{"formula": "CdO", "sg": "P6₃/mmc, no. 194", "xc": "r²SCAN", "cell volume per atom [Å³ per atom]": 15.5, "experimental value": "CdO (Fm-3m): volume = 12.94 Å³/atom (diffraction)"}
{"formula": "Ca₄LaYN₄", "sg": "P2/m, no. 10", "xc": "HSE", "cell volume per atom [Å³ per atom]": 21.1}
{"formula": "MgCd4Se5", "sg": "I-4m2", "xc": "GGA-PBEsol", "cell volume per atom [Å³ per atom]": 27.8}
{"formula": "α-BeO", "xc": "PET-OMAD-S+D3(BJ) (machine-learned potential)", "cell volume per atom [Å³ per atom]": 6.8, "experimental value": "volume = 6.90 Å³/atom (diffraction)"}
{"formula": "Hf₂ZrS₄Te₂", "sg": "P3m1, no. 156", "case": "at p = 4 GPa", "xc": "SCAN+rVV10", "cell volume per atom [Å³ per atom]": 22.7}
{"formula": "Rb2PoI6", "sg": "I4/m", "xc": "LAK", "cell volume per atom [Å³ per atom]": 46.5}
{"formula": "fluorite-type PtIn₂", "case": "uniaxial strain ∥ [110]: +1.5%", "xc": "MACE-MPA-0 (machine-learned potential)", "cell volume per atom [Å³ per atom]": 22.8, "experimental value": "unstrained PtIn2 (Fm-3m): volume = 21.48 Å³/atom (diffraction)"}
{"formula": "NaBSiS4", "sg": "I-4", "xc": "SevenNet-l3i5 (machine-learned potential)", "cell volume per atom [Å³ per atom]": 20.4}